{"formula": "chalcopyrite copper aluminum disulfide", "sg": "I-42d, no. 122", "xc": "hybrid DFT (HSE06)", "calculated least direct gap [eV]": 3.15, "density [g/cm³]": 3.44, "experiment": "band gap = 3.5 eV (chalcopyrite), density = 3.47 g/cm³ (chalcopyrite)"}
{"formula": "Rb2O", "sg": "R-3m", "xc": "HSE06+D3", "calculated least direct gap [eV]": 1.97, "calculated band gap with spin-orbit coupling [eV]": 1.50, "density [g/cm³]": 3.48, "energy above competing phases [meV/atom]": 101, "experiment": "Rb2O (fluorite, Fm-3m): density = 4.05 g/cm³ (X-ray)"}
{"formula": "AlO2Tl", "sg": "Pna2_1, no. 33", "xc": "hybrid DFT (HSE06)", "calculated least direct gap [eV]": 3.65, "calculated band gap with spin-orbit coupling [eV]": 3.42}
{"formula": "As4CdMgSn2", "sg": "I-4, no. 82", "xc": "hybrid DFT (HSE06)", "calculated least direct gap [eV]": 0.84}
{"formula": "aluminum phosphide", "sg": "Pm-3n, no. 223", "xc": "hybrid DFT (HSE06)", "calculated least direct gap [eV]": 2.32, "density [g/cm³]": 1.90, "experiment": "AlP (F-43m): smallest direct gap = 3.62 eV (experimental value from Madelung's handbook); AlP (zincblende, F-43m): density = 2.42 g/cm³ (298 K)"}
{"formula": "OS3Tl2W", "sg": "Pnma, no. 62", "xc": "HSE06+D3", "calculated least direct gap [eV]": 3.13, "calculated band gap with spin-orbit coupling [eV]": 3.04, "density [g/cm³]": 5.74, "energy above competing phases [meV/atom]": 65}
{"formula": "KSr2PCl2", "sg": "P63/mmc", "xc": "DFT (r2SCAN)", "calculated least direct gap [eV]": 1.61, "calculated band gap with spin-orbit coupling [eV]": 1.59}
{"formula": "BrIn7MoSb15Sn4Zn4", "sg": "P1, no. 1", "xc": "hybrid DFT (HSE06)", "calculated least direct gap [eV]": 0.56}
{"formula": "iridium(III) sulfate", "sg": "R-3, no. 148", "xc": "hybrid DFT (HSE06)", "calculated least direct gap [eV]": 3.98, "calculated band gap with spin-orbit coupling [eV]": 3.84, "density [g/cm³]": 5.19, "energy above competing phases [meV/atom]": -80}
{"formula": "As8CaCo3O16", "sg": "P-4b2, no. 117", "xc": "r2SCAN+U", "calculated least direct gap [eV]": 2.32}
{"formula": "Cu2GeK3P3", "sg": "Cmcm, no. 63", "xc": "hybrid DFT (HSE06)", "calculated least direct gap [eV]": 0.36, "calculated band gap with spin-orbit coupling [eV]": 0.33}
{"formula": "GeHgO6Te", "sg": "P312, no. 149", "xc": "hybrid DFT (HSE06)", "calculated least direct gap [eV]": 3.26, "calculated band gap with spin-orbit coupling [eV]": 2.31}